Computed values

With r2SCAN meta-GGA, we obtain for the (001) surface plane of CdSe (cadmium selenide) (P4_2/mnm, No. 136) (10.8 Å slab) a surface energy σ of 0.38 J/m^2.
With rVV10, we obtain for antimony substituting for molybdenum (Sb_Mo) (site 2 of 2) in TiMo2TaSe8 (Pmm2, No. 25) (site fraction 1/8) a density of states within about 0.4 eV of the Fermi energy of 0.544 states/eV per atom.
With HSE06 hybrid DFT, we obtain for the (100) surface plane of CsRbCaCl4 (I4mm, No. 107) (13.3 Å slab) a computed min. direct gap of 5.912 eV.
With rev-vdW-DF2, we obtain for a neutral germanium vacancy (V_Ge) in Pt7Ge (Fm-3m, No. 225) (32-atom supercell, Pt-rich conditions) an E_form of 0.48 eV.
With r2SCAN+rVV10, we obtain for the (001) surface plane of V2WSi6 (C222, No. 21) (6.4 Å slab) an electron work function of 4.23 eV.
With MACE-MPA-0 (machine-learned potential), we obtain for a neutral hydrogen interstitial defect (H_i) in Mo12Ir2PtAl (Pmm2, No. 25) (32-atom cell, chemical potentials of the pure elements) an E_form of 0.26 eV.
With HSE06 hybrid DFT, we obtain for the (001) surface plane of ordered Zr0.5Ti0.5O2 (C2/m, No. 12) (14.4 Å slab) a computed min. direct gap of 4.341 eV. As measured, bulk Zr0.5Ti0.5O2 (alloy, Pbcn) has a band gap of 3.65 eV (diffuse reflectance at room temperature).
With r2SCAN meta-GGA, we obtain for ScAsTe (P4/nmm) a volume of 22.4 Å3/atom.
With HSE12s, we obtain for the (0001) surface of Sc4Ir2Rh (R-3m) (7.3 Å film) a computed bandgap of 0.00 eV.
With r2SCAN+rVV10, we obtain for cobalt substituting for niobium (Co_Nb) (4-fold site) in γ-Nb4N3 (I4/mmm, No. 139) (12.5% Co-doped) a density of states within about 0.4 eV of the Fermi energy of 0.423 states/eV per atom, a spin polarization ratio near the Fermi energy of -3.56 %, a total spin magnetic moment of the cell of 1.743 μB and a largest local magnetic moment (spin contribution) of 1.706 μB.
Calculations on gold substituting for palladium (Au_Pd) (site 1 of 2) in D022 VPd3 (site fraction 1/24) with EV93 yield a density of states within about 0.4 eV of the Fermi energy of 0.832 states/eV per atom, a spin polarization ratio near the Fermi energy of 35.24 % and a largest local magnetic moment (spin contribution) of 0.882 μB.
Calculations on TiVPd4 (C2/m) with SevenNet-0 (machine-learned potential) yield a volume of 15.1 Å3/atom.
Calculations on Bi2ScAlO6 (R3, No. 146) with DFT-LDA yield a CBM effective mass of 0.56 m₀.
With PET-MAD-S 1.6 (machine-learned potential), we obtain for Sb substituting for Cd in SnCdSe2 (P4/mmm) (1 in 8) an energy of substitution of 1.39 eV.
Calculations on the (001) surface of YSc2Te4 (C2/m) (12.8 Å film) with HSE06 hybrid DFT yield an electron work function of 4.62 eV.
Calculations on the (010) surface plane of KHO (P2_1/c, No. 14) (7.9 Å slab) with DFT (PBEsol) yield a surface energy σ of 0.38 J/m^2.
Calculations on the (100) surface of Fe2Pt2Pd5 (C2/m) (8.2 Å film) with r2SCAN meta-GGA yield a density of states within about 0.2 eV of the Fermi energy of 0.787 states/eV per atom, a spin polarization ratio near the Fermi energy of -59.55 % and a largest local magnetic moment (spin contribution) of 3.462 μB.
Calculations on TiRhCuSn (F-43m, No. 216) with HSE06 hybrid DFT yield a CBM effective mass of 1.16 m₀.
With DFT (PBEsol), we obtain for the (11-20) surface plane of NdAl2Ge2 (P-3m1, No. 164) (4.2 Å slab) a surface energy σ of 1.00 J/m^2.
With PET-OMAD-S (machine-learned potential), we obtain for MgHfZrPd (P4mm, No. 99) a C44 of 63.24 GPa, a Voigt-Reuss-Hill Poisson ratio ν_VRH of 0.310, a polycrystalline longitudinal sound velocity of 3.903 km s⁻¹, a transverse sound velocity vt of the polycrystalline aggregate of 2.050 km s⁻¹ and a ΘD (elastic) of 253.9 K.
With DFT-LDA, we obtain for the (100) surface plane of ordered Cd0.4Zn0.6Se (I-4m2, No. 119) (4.1 Å slab) a conduction band minimum below the vacuum level of 3.74 eV.
Calculations on a neutral La vacancy in LaAuSi (P63mc) (24-atom cell) with DFT-LDA yield a density of states within about 0.4 eV of the Fermi energy of 0.653 states/eV per atom.
With HSE06 hybrid DFT, we obtain for gallium substituting for aluminum (Ga_Al) in cubic double perovskite strontium aluminum niobate (site fraction 1/4) (remark: doubtful: it includes the strain energy of another functional's geometry) an energy of substitution of 3.22 eV.
Calculations on platinum substituting for rhodium (Pt_Rh) in RhSi2 (C2/m, No. 12) (site fraction 1/12) with r2SCAN meta-GGA yield an energy of substitution of 0.14 eV.
Calculations on the (001) surface plane of NbAu2 (I4/mmm, No. 139) (12.1 Å slab) with rVV10+SOC yield a computed bandgap of 0.00 eV.
With r2SCAN meta-GGA, we obtain for Sn3PO4F3 (R3, No. 146) a computed widest band gap in the vicinity of the Fermi level of 4.274 eV and a computed HOMO-LUMO gap of 4.274 eV. In experiments on Sn3PO4F3 (R3), the optical gap is 4.31 eV (at room temperature, by diffuse reflectance, on a powder).
With MACE-MPA-0+D3(BJ) (machine-learned potential), we obtain for RbAg2Cl3 (Immm, No. 71) a softest optical mode frequency at q = 0 (negative if unstable) of 22.50 cm-1.
Calculations on NbMo3S4Se4 (Cm, No. 8) with rVV10 yield a volume of 20.2 Å3/atom.
With DFT (PBEsol), we obtain for a neutral beryllium vacancy (V_Be) in NaBe4As3 (P4/mmm, No. 123) (64-atom cell, chemical potentials of the pure elements) an E_form of 0.76 eV.
With r2SCAN+rVV10, we obtain for the (100) surface plane of ordered Cs0.5Li0.5I (P4/nmm, No. 129) (11.0 Å slab) a conduction band minimum below the vacuum level of 1.55 eV.
With r2SCAN meta-GGA, we obtain for the (100) surface plane of TiTaSb (I4/mmm, No. 139) (4.0 Å slab) an electron work function of 4.22 eV.
With TASK, we obtain for the (010) surface plane of orthorhombic dichromium boride (7.3 Å slab) an electron work function of 3.26 eV. In the lab, Cr2B (Fddd) shows a work function of 2.46 eV (extrapolated to 0 K from linear high-temperature dependence).